Simulation summary

Ir-Pd compound Ir₂Pd (I4/mmm, no. 139), -3% uniaxial strain along [001] by SCAN → electronic density of states near the Fermi level (within about 0.2 eV) 1.114 states/eV per atom
CaCu5-type YCo₅ by DFT (PBEsol) → electronic density of states near the Fermi level (within about 0.2 eV) 1.581 states/eV per atom, spin polarization near EF -75.99 %, maximum site-projected spin moment 1.456 Bohr magnetons; vs measured: ordered moment = 1.72 μB (for Co, polarized neutron diffraction)
cobalt nickel germanide Co₂NiGe₆ (P3̄m1, no. 164), at 12 GPa by DFT-LDA → electronic density of states near the Fermi level (within about 0.2 eV) 0.254 states/eV per atom
vanadium rhenium selenide VReSe₄ (P6̄m2, no. 187) by DFT-LDA → electronic density of states near the Fermi level (within about 0.2 eV) 0.891 states/eV per atom, maximum site-projected spin moment 0.000 Bohr magnetons
Ti₂NbCN₂ (I4mm, no. 107) by r2SCAN meta-GGA → electronic density of states near the Fermi level (within about 0.2 eV) 0.305 states/eV per atom
Ta-Mo compound TaMo₃ (P2/m, no. 10) by AM05 → electronic density of states near the Fermi level (within about 0.2 eV) 0.435 states/eV per atom, mean Fermi velocity ⟨vF⟩ 7.300 10⁵ m/s
HfMoN2 (P-6m2) by DFT (PBEsol) → electronic density of states near the Fermi level (within about 0.2 eV) 0.432 states/eV per atom
CoNi3Ge2Si2 (P4mm), +1.6% uniaxial strain along [001] by DFT (PBE) → electronic density of states near the Fermi level (within about 0.2 eV) 0.218 states/eV per atom